Computed values

Within r2SCAN, layered perovskite Sr2RuO4 [I4/mmm] is found to have a ΔEf of -2.4 eV atom⁻¹. Li3Zn2Sn4 [P63/mmc] was studied in r2SCAN, where its ΔEf equals -0.3 eV atom⁻¹. Within r2SCAN, Ti2PbSi3 [Pmmn] is found to have a ΔEf of -0.2 eV atom⁻¹. Within r2SCAN, Zr2NiGe2 [C2/m] is found to have a ΔEf of -0.8 eV atom⁻¹. In experiments on V4O7 (P-1), the formation enthalpy is -635 kcal/mol (298 K). Within r2SCAN, Magnéli phase V4O7 is found to have a ΔEf of -2.7 eV atom⁻¹. Within r2SCAN+rVV10, Sc3Te2S2 [C2/m] is found to have a ΔEf of -1.8 eV atom⁻¹. KCuMg3V3O12 [C2/c] was studied in r2SCAN+U, where its ΔEf equals -2.5 eV atom⁻¹. Al5Si [P4/mmm] was studied in r2SCAN, where its ΔEf equals 0.1 eV atom⁻¹. As measured, Bi2Te3 (R-3m) has a formation enthalpy of -79.21 kJ/mol (powder, 298 K, EMF of concentration cells). Within HSE06+D3, Bi2Te3 [Pnma] is found to have a ΔEf of -0.2 eV atom⁻¹. Within r2SCAN, Ba3GaO5 [I4/mcm] is found to have a ΔEf of -2.5 eV atom⁻¹. LuBiO3 [R3c] was studied in HSE06, where its ΔEf equals -2.4 eV atom⁻¹. Within r2SCAN, CuAlTe2 [I-42d] is found to have a ΔEf of -0.4 eV atom⁻¹. Within r2SCAN, Ba2ZnWO6 [Fm-3m] is found to have a ΔEf of -2.7 eV atom⁻¹. CsLiF2 [C2/c] was studied in r2SCAN+rVV10, where its ΔEf equals -3.1 eV atom⁻¹. Zr2CuSb3 [P-4m2] was studied in r2SCAN, where its ΔEf equals -0.4 eV atom⁻¹. Within r2SCAN, MnGa2O4 [Imma] is found to have a ΔEf of -2.0 eV atom⁻¹.